Crystal & Symmetry & Case & experiment & Theory & Result \\
\hline
B2 TiZn & Pm-3m & (110) surface, 4.4 Å film & - & MACE-MPA-0 (machine-learned potential) & specific surface energy 1.46 J/m² \\
monoclinic Ta3MoS8 & Cm, no. 8 & - & - & LDA & calculated band gap 0.00 eV \\
hexagonal WS2 & P6_3/mmc, no. 194 & two-dimensional crystal, 5 ML & WS2 (R3m): ionisation energy = 5.74 eV (film, 1 layer) & RPBE & ionization potential 4.86 eV \\
Na2HCl & - & (11-20)-oriented slab, t_film ≈ 7 Å, surface ∥ parent {110}_cubic, outermost Cl → F & - & HSEsol & EA 1.00 eV \\